Within LDA, PtSeSO8 [Cm, no. 8] (biaxially strained by -1.6% in the (010) plane) is found to have a computed minimum direct band gap of 1.889 eV.

Within PET-OMat-S (machine-learned potential), SnHg2GeP4 [I-4, no. 82] is found to have a min. optical phonon freq. at Γ (imag. as negative) of 34.56 cm^-1.

Within PET-OMat-S (machine-learned potential), MAX-phase V2CGe (under 3 GPa) is found to have a volume per atom of 11.7 Å3/atom.

HgZn3STe3 [Amm2] was studied in PBEsol, where its ΔE_f equals -0.38 eV atom⁻¹.

Within PBEsol, In2Al5As6Sb [R3m] is found to have a volume per atom of 25.1 Å3/atom.

Ge4C [R3m, no. 160] was studied in MACE-MPA-0 (machine-learned potential), where its min. optical phonon freq. at Γ (imag. as negative) equals 40.08 cm^-1.

CsBr (cesium bromide) [P63/mmc, no. 194] (initial structure: P63/mmc) was studied in r²SCAN, where its aggregate shear-wave velocity V_S equals 1.177 km/s and its elastic-constant Debye temperature T_D equals 107.5 K. Measurements on CsBr (CsCl structure, Pm-3m) find a transverse speed of sound of 1.393 km/s (polycrystal, derived from elastic constants and density, VRH average). Measurements on CsBr (Pm-3m) find a Debye temperature of 148.8 K (from elastic constants, elastic constants at 4.2 K).

NaCaCoH6 (sodium calcium cobalt hydride) [F-43m, no. 216] was studied in PET-OMat-S+D3(BJ) (machine-learned potential), where its bulk modulus equals 45 GPa.

Within rMS-RPBEl, the Hf-Nb-Ni-Pd compound Hf4Nb4NiPd3 [I4mm, no. 107] is found to have a computed VBM–CBM gap of 0.00 eV.

Y2Sc2AlN5 (yttrium scandium aluminum nitride) [R3m, no. 160] (uniaxially strained by -2% along [1-100]) was studied in PBEsol, where its min. optical phonon freq. at Γ (imag. as negative) equals 102.8 cm^-1.

Within r²SCAN, Nb2WTaC4 (niobium tungsten tantalum carbide) [Cm, no. 8] is found to have a calculated density of 11.04 g/cm³, a ⟨d_NN⟩ of 2.219 Å, an a-axis lattice constant of 7.702 Å, a b lattice parameter of 3.012 Å, a lattice parameter c of 7.798 Å and a β (conventional cell) of 95.24 degrees.

Within MACE-MPA-0 (machine-learned potential), Hf2Ti2P (hafnium titanium phosphide) [P-3m1, no. 164] is found to have a Voigt–Reuss–Hill shear modulus of 30.40 GPa, a Young's modulus (Voigt–Reuss–Hill average) of 83.96 GPa, a single-crystal elastic constant C11 of 142.9 GPa, a single-crystal elastic constant C12 of 101.0 GPa, a single-crystal elastic constant C13 of 92.77 GPa and a single-crystal elastic constant C33 of 211.3 GPa.

Nb2VRh [P4/mmm] (+3% biaxial strain in the (001) plane) was studied in WC, where its volume per atom equals 15.9 Å3/atom.

Within r²SCAN, SbRuO3 [R3c, no. 161] (in the SbCrO3 lattice) is found to have a mean density of states in a window of roughly ±0.4 eV centred on E_F of 0.539 states/eV per atom.

Within MACE-MPA-0 (machine-learned potential), the Ca-Au-Mg compound Ca2AuMg [P4/mmm, no. 123] is found to have a volume per atom of 27.1 Å3/atom.

Within r²SCAN, Ba2TlTaO6 [Fm-3m] (+0.8% uniaxial strain along [001]) (remark: without LO-TO splitting) is found to have a highest-frequency Γ mode without LO–TO splitting of 803 cm^-1.